Simulation summary

formula, space group, system, functional, result, expt.
AsCdGaS, R3m, -, PBEsol, elastic constant C13 39.97 GPa; elastic constant C33 127.6 GPa; elastic constant C44 24.62 GPa; Poisson's ratio (Hill average) 0.306; longitudinal speed of sound in a polycrystal 4.535 km/s; transverse speed of sound in a polycrystal 2.398 km/s, -
Sr2SCl2, R-3m, -, vdW-DF-cx, elastic constant C13 9.75 GPa; elastic constant C33 18.56 GPa; elastic constant C44 7.41 GPa; Poisson's ratio (Hill average) 0.251, -
BiGeV, I4mm, -, HSE06, elastic constant C13 42.52 GPa; elastic constant C33 87.28 GPa; elastic constant C44 32.36 GPa; Poisson's ratio (Hill average) 0.275; longitudinal speed of sound in a polycrystal 3.805 km/s; transverse speed of sound in a polycrystal 2.120 km/s, -
ordered Mg0.2Zn0.8S, I-4, -, PBEsol, elastic constant C13 62.01 GPa; elastic constant C33 98.26 GPa; elastic constant C44 41.89 GPa; Poisson's ratio (Hill average) 0.322; longitudinal speed of sound in a polycrystal 5.520 km/s; transverse speed of sound in a polycrystal 2.826 km/s, -
O6Pb3Sn, R-3, -, PBEsol, elastic constant C13 56.74 GPa; elastic constant C33 157.1 GPa; elastic constant C44 51.20 GPa; Poisson's ratio (Hill average) 0.294; longitudinal speed of sound in a polycrystal 4.227 km/s; transverse speed of sound in a polycrystal 2.284 km/s, -
Al4As2GaP3, I-4m2, -, PBEsol, elastic constant C13 60.51 GPa; elastic constant C33 118.0 GPa; elastic constant C44 56.94 GPa; Poisson's ratio (Hill average) 0.268; Vickers hardness (empirical estimate) 6.654 GPa; longitudinal speed of sound in a polycrystal 6.528 km/s, -
CaMgTe2, R-3m, -, PBEsol, elastic constant C13 29.74 GPa; elastic constant C33 77.27 GPa; elastic constant C44 29.97 GPa; Poisson's ratio (Hill average) 0.254; longitudinal speed of sound in a polycrystal 4.159 km/s; transverse speed of sound in a polycrystal 2.390 km/s, -
NiPd4, I4/mmm, -, PBEsol, elastic constant C13 179.8 GPa; elastic constant C33 250.7 GPa; elastic constant C44 104.8 GPa; largest spin moment on one atom 0.921 μB; Poisson's ratio (Hill average) 0.345; longitudinal speed of sound in a polycrystal 5.070 km/s, -
LaPtZn, P-6m2, -, rev-vdW-DF2, elastic constant C13 59.23 GPa; elastic constant C33 98.29 GPa; elastic constant C44 23.06 GPa; Poisson's ratio (Hill average) 0.418; longitudinal speed of sound in a polycrystal 3.324 km/s; transverse speed of sound in a polycrystal 1.249 km/s, -
RaSrBr4, R-3m, -, PBEsol, elastic constant C13 23.82 GPa; elastic constant C33 39.12 GPa; elastic constant C44 13.90 GPa; Poisson's ratio (Hill average) 0.350; longitudinal speed of sound in a polycrystal 2.911 km/s; transverse speed of sound in a polycrystal 1.397 km/s, -
Ca2OTe, P4/nmm, -, LDA, elastic constant C13 21.24 GPa; elastic constant C33 115.8 GPa; elastic constant C44 20.98 GPa; Poisson's ratio (Hill average) 0.343, -
Ga5In2P7, R3m, -, PBEsol, elastic constant C13 40.02 GPa; elastic constant C33 161.3 GPa; elastic constant C44 38.58 GPa; Poisson's ratio (Hill average) 0.260; Vickers hardness (empirical estimate) 6.704 GPa; longitudinal speed of sound in a polycrystal 5.599 km/s, -
Sr2ScAgO4, P4/mmm, -, PBEsol, elastic constant C13 41.62 GPa; elastic constant C33 229.2 GPa; elastic constant C44 5.35 GPa; Poisson's ratio (Hill average) 0.365, -
CdS3SeZn3, R3m, -, PBEsol, elastic constant C13 44.14 GPa; elastic constant C33 120.6 GPa; elastic constant C44 23.74 GPa; Poisson's ratio (Hill average) 0.328; longitudinal speed of sound in a polycrystal 4.756 km/s; transverse speed of sound in a polycrystal 2.407 km/s, -
F6KTa, R-3m, -, PBEsol, elastic constant C13 7.51 GPa; elastic constant C33 19.13 GPa; elastic constant C44 5.95 GPa; Poisson's ratio (Hill average) 0.367; longitudinal speed of sound in a polycrystal 2.220 km/s; transverse speed of sound in a polycrystal 1.018 km/s, -
CsLuO2, P63/mmc, -, PBEsol, elastic constant C13 36.08 GPa; elastic constant C33 172.1 GPa; elastic constant C44 25.76 GPa; Poisson's ratio (Hill average) 0.277; longitudinal speed of sound in a polycrystal 4.371 km/s; transverse speed of sound in a polycrystal 2.427 km/s, -
BAlPSb, R3m, -, PBEsol, elastic constant C13 39.20 GPa; elastic constant C33 207.2 GPa; elastic constant C44 45.63 GPa; Poisson's ratio (Hill average) 0.235; Vickers hardness (empirical estimate) 8.798 GPa; longitudinal speed of sound in a polycrystal 6.409 km/s, -
MoSnTi2, P4/mmm, -, PBEsol, elastic constant C13 111.0 GPa; elastic constant C33 221.0 GPa; elastic constant C44 76.90 GPa; Drude plasma energy (mean over directions) 3.351 eV; Drude plasma energy (in the basal plane) 3.209 eV; Drude plasma energy (along c) 3.619 eV, -
ordered BaS0.25Se0.75, P4/mmm, -, r2SCAN, elastic constant C13 14.85 GPa; elastic constant C33 90.95 GPa; elastic constant C44 16.97 GPa; Poisson's ratio (Hill average) 0.254; longitudinal speed of sound in a polycrystal 3.883 km/s; transverse speed of sound in a polycrystal 2.229 km/s, -
Al2CS, P-4m2, -, LDA, elastic constant C13 82.96 GPa; elastic constant C33 192.7 GPa; elastic constant C44 84.81 GPa; Poisson's ratio (Hill average) 0.260; longitudinal speed of sound in a polycrystal 8.859 km/s; transverse speed of sound in a polycrystal 5.049 km/s, -
CaH2Pt, R-3m, -, PBEsol, elastic constant C13 43.98 GPa; elastic constant C33 83.43 GPa; elastic constant C44 16.68 GPa; Poisson's ratio (Hill average) 0.356; longitudinal speed of sound in a polycrystal 3.289 km/s; transverse speed of sound in a polycrystal 1.553 km/s, -
AgBiBr6Li2, R3, -, PBEsol, elastic constant C13 19.02 GPa; elastic constant C33 37.91 GPa; elastic constant C44 8.41 GPa; Poisson's ratio (Hill average) 0.349; longitudinal speed of sound in a polycrystal 2.709 km/s; transverse speed of sound in a polycrystal 1.305 km/s, -
Cs2TeO4, I4/mmm, -, PBEsol, elastic constant C13 17.47 GPa; elastic constant C33 30.43 GPa; elastic constant C44 15.31 GPa; Poisson's ratio (Hill average) 0.201; longitudinal speed of sound in a polycrystal 3.597 km/s; transverse speed of sound in a polycrystal 2.201 km/s, -
Cd4SSe2Te, I-42m, -, PBEsol, elastic constant C13 45.20 GPa; elastic constant C33 62.71 GPa; elastic constant C44 22.76 GPa; Poisson's ratio (Hill average) 0.362; longitudinal speed of sound in a polycrystal 3.590 km/s; transverse speed of sound in a polycrystal 1.670 km/s, -
BiCuGeTe, R3m, -, PBEsol, elastic constant C13 31.55 GPa; elastic constant C33 90.21 GPa; elastic constant C44 15.10 GPa; Poisson's ratio (Hill average) 0.342; longitudinal speed of sound in a polycrystal 3.336 km/s; transverse speed of sound in a polycrystal 1.633 km/s, -
Al2AsInP2, P3m1, -, PBEsol, elastic constant C13 41.00 GPa; elastic constant C33 143.3 GPa; elastic constant C44 33.38 GPa; Poisson's ratio (Hill average) 0.281; Vickers hardness (empirical estimate) 5.775 GPa; longitudinal speed of sound in a polycrystal 5.822 km/s, -
AuNbTaTi, P4mm, -, PBEsol, elastic constant C13 137.2 GPa; elastic constant C33 249.1 GPa; elastic constant C44 68.67 GPa; Poisson's ratio (Hill average) 0.355; longitudinal speed of sound in a polycrystal 4.466 km/s; transverse speed of sound in a polycrystal 2.118 km/s, -
trigonal BaSi2, -, at 0.5 GPa, r2SCAN, elastic constant C13 30.36 GPa; elastic constant C33 87.12 GPa; elastic constant C44 52.63 GPa; Poisson's ratio (Hill average) 0.206; longitudinal speed of sound in a polycrystal 5.175 km/s; transverse speed of sound in a polycrystal 3.150 km/s, BaSi2 (Pnma) at ambient pressure: longitudinal speed of sound = 4.1 km/s (measured sound velocity)
Ag2Cl6MgSn, R3, -, HSE06, elastic constant C13 29.46 GPa; elastic constant C33 42.86 GPa; elastic constant C44 9.66 GPa; Poisson's ratio (Hill average) 0.386; longitudinal speed of sound in a polycrystal 3.585 km/s; transverse speed of sound in a polycrystal 1.545 km/s, -
I4SeTl2, I4/mmm, -, optB88-vdW, elastic constant C13 7.12 GPa; elastic constant C33 21.40 GPa; elastic constant C44 5.65 GPa; Poisson's ratio (Hill average) 0.293; longitudinal speed of sound in a polycrystal 2.032 km/s; transverse speed of sound in a polycrystal 1.100 km/s, -
As2Mg, I4122, -, PBEsol, elastic constant C13 31.61 GPa; elastic constant C33 85.65 GPa; elastic constant C44 22.37 GPa; Poisson's ratio (Hill average) 0.325, -
CaClO6Rh, P312, -, PBEsol, elastic constant C13 47.30 GPa; elastic constant C33 128.7 GPa; elastic constant C44 45.42 GPa; Poisson's ratio (Hill average) 0.270; longitudinal speed of sound in a polycrystal 6.495 km/s; transverse speed of sound in a polycrystal 3.646 km/s, -